Computed values

compound; space group; case; theory; volume [Å³ per atom]; experimental value
copper(I) dicyanamide; Cmcm; +1% biaxial strain in the (001) plane; HSE06+D3; 15; -
VAu4; I4/mmm; +3% biaxial strain in the (001) plane; PBEsol; 16; -
HfZr2Rh6Ga3; Immm; -; PET-MAD-S 1.6 (machine-learned potential); 16; -
AgInSe2; R-3m; -; HSE06; 23; AgInSe2 (I-42d): volume = 27.27 Å³/atom (diffraction)
InGaTe2; I4/mcm; -; BEEF-vdW; 33; -
MgGa2Te2Se2; C2; -; WC; 29; -
germanium monosulfide; P21/m; -; r2SCAN+rVV10; 21; GeS (Pnma): volume = 20.54 Å³/atom (diffraction)
Au; Im-3m; -; LDA; 17; Au (Fm-3m): volume = 16.96 Å³/atom (diffraction)
TaPt2; Immm; -; HSE06; 16; TaPt2 (Cmcm): volume = 15.90 Å³/atom (diffraction)
Sn3Ge2; Imm2; at 1 GPa; HSE06; 30; -
Sc3RhIn3Si2; P-62m; -; HSE06; 19; -
CaNiF6; R-3; +3% uniaxial strain along [1-100]; HSE06; 14; -